| compound | space group | functional | remark | calculated VBM–CBM gap [eV] | expt. |
|---|---|---|---|---|---|
| ZrScTlS6 | C2/m, no. 12 | HSE | - | 1.87 | - |
| BiRbF6 | P4_2/mcm, no. 132 | PBE0 | - | 6.48 | - |
| CdLuB | P-3m1, no. 164 | r²SCAN | - | 0.00 | - |
| CrPuH8 | P4/nnc, no. 126 | r²SCAN | - | 0.88 | - |
| ZnSrOSe | P6_3mc, no. 186 | HSE | - | 3.26 | - |
| RbAlS2O8 | P-3, no. 147 | HSE | - | 7.98 | - |
| Ti2Li2O5 | Ccc2, no. 37 | GGA-PBE | - | 3.88 | - |
| VSnCl4 | I2_12_12_1, no. 24 | PBE+U | - | 2.36 | - |
| Gd2O2Se | P-3m1, no. 164 | HSE | - | 3.17 | band gap = 3.6 eV (powder) |
| Mg3Li6Si2 | Pmm2, no. 25 | HSE | - | 0.00 | - |
| Ba2HgSb2 | Cmc21 | HSE | - | 0.50 | - |
| ordered Rb0.5K1.5PtTe2 | Cm, no. 8 | HSE | - | 1.93 | - |
| CaSnB2O6 | P-31c, no. 163 | r²SCAN | - | 4.43 | - |
| AgRbI3 | P2_1/c, no. 14 | r²SCAN | - | 0.00 | - |
| LiKSO4 | P6_3, no. 173 | HSE | - | 7.28 | - |
| CuTeSeCl | P2_1/c, no. 14 | r2SCAN+D4 | - | 0.52 | - |
| CuSmBaS3 | Cmcm, no. 63 | HSE | 4f levels left out | 2.10 | - |
| B-Ta2O5 | - | HSE | - | 4.71 | Ta2O5 (Amm2): band gap = 4.0 eV (powder, diffuse reflectance) |
| ordered Ba0.5Sr0.5Al2O4 | Imm2, no. 44 | r²SCAN | - | 5.13 | - |
| SnRb2H6 | Fm-3m, no. 225 | HSE | - | 2.42 | - |
| Mn6TiGe6 | P6/mmm, no. 191 | r²SCAN | - | 0.00 | - |
| Li4K2Te3 | Pnma, no. 62 | DD-r2SCANH with spin-orbit coupling | - | 4.04 | - |
| BaAg2GeSe4 | I222 | HSE | - | 1.01 | band gap = 1.57 eV (298 K, diffuse reflectance) |
| PtRb2Br6 | P-3m1, no. 164 | HSE | - | 2.29 | - |
| LiSbB2O6 | P6_3/m, no. 176 | GGA-PBEsol | - | 3.26 | - |
| Ga3Gd | Pm-3m, no. 221 | r²SCAN | - | 0.00 | - |
| Cu2Gd4S7 | C2/m, no. 12 | GGA-PBE | - | 0.31 | - |
| Li8Sb2O10 | Pc, no. 7 | r²SCAN | - | 2.53 | - |
| Cu2BaAs4 | Fddd, no. 70 | r2SCAN+rVV10 | - | 0.00 | - |
| orthorhombic RbClO4 | - | r²SCAN | - | 6.64 | - |
| VOsCa2O6 | P2_1/c, no. 14 | r2SCAN+U | - | 0.52 | - |
| FeMgAc2O6 | C2/m, no. 12 | r2SCAN+U | - | 0.11 | - |